Computed values

crystal	space group	system	experiment	functional	remark	result
(010) orthorhombic PbHfS3 surface	No. 62	film thickness 3.8 Å	-	PBE	-	calculated direct band gap 2.335 eV
monoclinic K6Si2O7	No. 14	nitrogen incorporated on the oxygen sublattice (N_O) (site 3 of 4), 1 of 14 replaced	-	r²SCAN0	-	calculated energy separation between the highest filled and lowest empty states 3.839 eV; net spin magnetisation per cell 1 Bohr magnetons; max. atomic spin moment ms 0.541 Bohr magnetons
B20 NiSi	P213	-	-	PBEsol	-	density of states N(E) averaged over approximately EF ± 0.4 eV 0.360 states/eV per atom
K2Be2AsP	P-6m2	-	-	PET-MAD-S 1.6 (machine-learned potential)	-	V/N 22 Å³ per atom
CuS2	Pa-3	(001) surface, 8.7 Å film	-	r²SCAN+D4	-	workfunction 5.3 eV
rutile GeO2	P42/mnm	neutral Ge vacancy, 24-atom cell	-	LDA (VWN)	doubtful: the moment doesn't fit the electron count, so bands are partly filled on this k-mesh	net spin magnetisation per cell 3.657 Bohr magnetons; max. atomic spin moment ms 0.455 Bohr magnetons
A15 Nb3Si	-	-	a = 5.091 Å (X-ray diffraction); Nb3Si (hexagonal): density 7.8 g/cm³	PBEsol	-	lattice parameter along the a axis 5.057 Å; theoretical density 7.878 g/cc; average distance from each atom to its closest neighbor 2.603 Å; average distance d_avg from Si to the 12 nearest atoms 2.827 Å
chalcopyrite CuGaSe2	-	cadmium incorporated on the gallium sublattice (Cd_Ga), 1 of 8 replaced	-	MACE-MPA-0 (machine-learned potential)	-	substitutional energy 0.4 eV
1T-HfS2	-	nanosheet, thickness of 2 layers	-	PBEsol	-	calculated direct band gap 1.925 eV
tetragonal ordered Hf0.25Zr0.75O2	No. 115	lanthanum incorporated on the zirconium sublattice (La_Zr) (site 1 of 2), La doping level: 16.7%	-	HSE06	-	calculated largest energy gap near the Fermi level 5.331 eV; calculated energy separation between the highest filled and lowest empty states 0.000 eV
monoclinic HfO2	-	-	band gap 5.8 eV (monoclinic)	SCAN	-	calculated band gap 4.4 eV
CdScInO4	R3m	-	-	SevenNet-l3i5 (machine-learned potential)	-	enthalpy of formation -2.1 eV atom⁻¹
wurtzite CuI	No. 186	cadmium incorporated on the copper sublattice (Cd_Cu), 1 of 18 replaced	-	PBEsol	-	substitutional energy 0.9 eV
monoclinic ordered ZrSi0.5Ge0.5	No. 11	-	-	PW91	-	density of states N(E) averaged over approximately EF ± 0.2 eV 0.260 states/eV per atom
α-WB	I41/amd	(110) surface, 6.6 Å film	-	vdW-DF	-	density of states N(E) averaged over approximately EF ± 0.4 eV 0.441 states/eV per atom
(100) orthorhombic HfGeO4 surface	No. 65	film thickness 13.1 Å	-	optB88-vdW	doubtful: it includes the strain energy of another functional's geometry	surface energy γ 1.1 J m-2
trigonal SnC	No. 156	nitrogen incorporated on the carbon sublattice (N_C) (site 1 of 3), N doping level: 16.7%	-	PBEsol	-	lattice parameter along the a axis 3.543 Å; unit cell dimension c 9.055 Å; d_avg (doped site to nearest atom) 1.511 Å; ΔV/V (per-atom volumes) 0.713 %
rhombohedral Sb2Te3	No. 166	neutral antimony vacancy (V_Sb), 35-site supercell	-	PBE+D3(BJ)	-	mean radial shift ⟨Δr⟩ of the defect's first neighbours (negative if inward) -0.050 Å; maximum host-atom displacement Δr_max 0.147 Å
GeSiO4	Cmmm	(010) surface, 12.2 Å film	-	HSE03	-	valence band maximum below the vacuum level 8.8 eV
triclinic Sn3MgO4	No. 2	-	-	PBEsol	-	theoretical density 5.417 g/cc; average distance from each atom to its closest neighbor 2.093 Å; lattice parameter along the a axis 5.935 Å; unit-cell parameter b 6.012 Å; unit cell dimension c 7.842 Å; average distance d_avg from Mg to the 4 nearest atoms 2.003 Å
orthorhombic ordered Si0.5Ge0.5	No. 44	-	-	PBEsol	-	lattice parameter along the a axis 3.919 Å; unit-cell parameter b 12.92 Å; unit cell dimension c 6.765 Å; theoretical density 3.905 g/cc; average distance from each atom to its closest neighbor 2.376 Å; smallest separation between two non-hydrogen atoms 2.351 Å
Li2IrGa	F-43m	(110) surface, 4.2 Å film	-	PBE	doubtful: it includes the strain energy of another functional's geometry	surface energy γ 0.9 J m-2
InAs	-	thin (110)-oriented layer, ~9 Å thick, outermost As replaced by P	-	LDA	-	CBM depth below vacuum 4.5 eV
1T''-NbTe2	-	-	volume 26.20 Å³/atom (diffraction)	MACE-MPA-0 (machine-learned potential)	-	V/N 28 Å³ per atom
rock-salt ScP	Fm-3m	-	-	PBEsol	-	highest zone-center phonon frequency of the computed cell 332.4 cm⁻¹
lautite (CuAsS)	No. 62	(010)-oriented surface, film thickness 7.5 Å	-	optB86b-vdW	-	density of states N(E) averaged over approximately EF ± 0.2 eV 0.295 states/eV per atom
cubic Ga3BP4	No. 215	-	-	PBE	-	mean electronic dielectric constant ε∞ 11.11; directionally averaged long-wavelength refractive index 3.332; extraordinary minus ordinary refractive index 0.000
orthorhombic ordered Sn0.25Ge0.125Si0.625	No. 38	neutral tin on the germanium site (Sn_Ge), 32-atom cell, chemical potentials of the pure elements	-	r2SCAN	-	formation enthalpy 0.6 eV
triclinic CaAl2Ga2O7	No. 2	-	-	PBE	-	V/N 13 Å³ per atom
cubic Ge3N4	No. 220	tin incorporated on the germanium sublattice (Sn_Ge), 1 of 12 replaced	-	PBE	-	substitutional energy 0.9 eV
(100) orthorhombic Cs3BrI2 surface	No. 65	film thickness 12.6 Å	-	PBE0@PBE	-	calculated band gap 5.0 eV
orthorhombic Sn9Pb3O16	No. 21	-	-	r2SCAN	-	effective mass of electrons 0.31 m₀